First-principles data

As measured, unstrained ZnO (wurtzite, P63mc) has a hole mass of 0.59 m_e (single value). According to LDA, ZnO (space group F-43m) (+5.4% shear strain between [001] and [110]) has a hole effective mass (harmonic mean over directions) of 0.379 m_0, an E_strained − E_unstrained of 6.767 meV atom⁻¹ and a stress in shear of 3.483 GPa.

At the rev-vdW-DF2 level, MoSeTe (space group P-6m2, no. 187) (P-6m2 ordering, 7% unlike pairs) shows a formation energy of -0.4 eV atom⁻¹.

At the PBEsol level, TiVO4 (space group I41md, no. 109) shows a net spin moment of 0.2 μ_B/atom.

At the MACE-MPA-0 (machine-learned potential) level, NbTaN2 (space group P-3m1, no. 164) shows a stiffness matrix element C44 of 143.9 GPa, a Poisson's ratio from the Hill-averaged bulk and shear moduli of 0.315, a polycrystalline longitudinal sound velocity of 7.319 km s⁻¹, a transverse sound velocity vt of the polycrystalline aggregate of 3.802 km s⁻¹ and a Debye temperature ΘD from the average sound velocity of 571.2 K.

At the r²SCAN level, LiFeNbO4 (space group Imma, no. 74) (non-spin-polarized) (remark: doubtful: it includes the strain energy of another functional's geometry) shows a total energy with respect to the ferromagnetically initialised solution of 815.2 meV per Fe atom.

Experimentally, SiC (β, cubic, F-43m) has a formation enthalpy of -65.3 kJ/mol, or -0.338 eV/atom (298 K). According to SCAN, 14H-silicon carbide (remark: doubtful: it includes the strain energy of another functional's geometry) has a formation energy of -0.3 eV atom⁻¹.

According to LDA, CeOTe (space group F-43m) has a formation energy of -1.3 eV atom⁻¹.

At the PBE level, Pb3S2Se (space group Cmmm, no. 65) (remark: doubtful: the cells may differ in a second way, such as a distortion that only some of them made, so their differences needn't come from the stated change) shows a volumetric mass density of 7.528 g cm⁻³ and a mean nearest-neighbor separation of 3.017 Å.

At the PBEsol level, MnPtNi6 (space group P4/mmm) shows a DOS within ~0.2 eV of EF of 1.579 states/eV per atom, a DOS spin polarization near EF of -31.13 % and a maximum spin magnetic moment on a single atom of 3.097 Bohr magnetons.

At the PBEsol level, TiTaNbC3 (space group P-3m1) (at 8 GPa) shows a volume per atom of 10 Å³/atom.

At the PET-OMAD-S (machine-learned potential) level, an atomically thin sheet of Ta4SeTe (+0.75% in-plane uniaxial strain perpendicular to the shortest lattice vector) shows an E_strained − E_unstrained of 0.566 meV atom⁻¹ and a uniaxial membrane stress (negative in compression) of 1.250 N/m.

At the r²SCAN level, SnGeN2 (space group Ima2) (+0.5% biaxial strain in the (001) plane) shows a CBM effective mass of 0.26 m_0.

At the PBEsol level, GeSi2N4 (space group Pm, no. 6) ((001)-plane biaxial strain: +1.5%) shows a hole effective mass (harmonic mean over directions) of 1.097 m_0, an E_strained − E_unstrained of 6.083 meV atom⁻¹ and a mean in-plane stress (negative in compression) of 5.929 GPa.

At the PBEsol level, Pb2LaTaO6 (space group Pmm2, no. 25) (at 1.5 gigapascals) shows a computed smallest direct gap of 1.993 eV.

At the RPBE level, SiSn (space group P-3m1, no. 164) shows a DOS within ~0.2 eV of EF of 0.301 states/eV per atom.

According to PBEsol, AuCuSn8 (space group C222) (-1% uniaxial strain along [100]) (remark: doubtful: the k-mesh, or the interpolation on it, may be too coarse) has a unit-cell edge length b of 11.72 Å, a lattice constant c of 6.441 Å, a volumetric mass density of 8.355 g cm⁻³, a mean nearest-neighbor separation of 2.772 Å, a minimum first-shell coordination distance d_min of Au of 2.859 Å and a longest Au–X distance (X = first-shell neighbor) of 2.883 Å.

At the PBE level, CoMn3B2 (space group Fmm2, no. 42) shows a computed band-gap energy of 0.0 eV.

At the PBE level, Cd2MgSe3 (space group P3m1, no. 156) (+3% strain applied along the [1-100] axis) shows a volume per atom of 29 Å³/atom.

At the r²SCAN level, Ge7Si (space group Pmn21, no. 31) shows a formation energy of 0.0 eV atom⁻¹.

When LaTaO4 (Cmc21) is measured, the volume is 13.61 Å³/atom (diffraction). At the PBEsol level, LaTaO4 (space group P-4m2) shows a volume per atom of 12 Å³/atom.

According to PBE, In3Ga3Al2N8 (space group P3m1, no. 156) has a lattice parameter a of 3.323 Å, a lattice constant c of 21.82 Å, a volumetric mass density of 5.728 g cm⁻³ and a mean nearest-neighbor separation of 1.985 Å.

According to PBE+D3(BJ), SnZnO2 (space group P4/nmm, no. 129) has a hole effective mass (harmonic mean over directions) of 0.649 m_0.

At the PBE+U level, RbNaMnO2 (space group Cccm) shows a maximum spin magnetic moment on a single atom of 4.470 Bohr magnetons.

According to PBE+D3(BJ), HfSnS2Se2 (space group P2/m) (+1% biaxial strain in the (100) plane) has an electronic density of states at the Fermi level N(EF) of 0.140 states/eV per atom, an E_strained − E_unstrained of 1.851 meV atom⁻¹ and a mean in-plane stress (negative in compression) of 1.203 GPa.